How well do first-principles methods describe SrMg3SiN4 (I41/a)?

Lattice constant a. Calculations give 11.39 Å with DFT-LDA, 11.56 Å with rev-vdW-DF2, 11.49 Å with HSE06 hybrid DFT, 11.5 Å with MS2, 11.55 Å with optB86b-vdW, 11.65 Å with rVV10, 11.52 Å with r2SCAN meta-GGA, 11.51 Å with GGA-PBEsol, 11.53 Å with AM05, 11.5 Å with PBE0, 11.55 Å with LAK, 11.71 Å with BLYP, 11.62 Å with GGA-PBE and 11.58 Å with optB88-vdW. In the lab it is 11.495 Å (293 K, diffraction).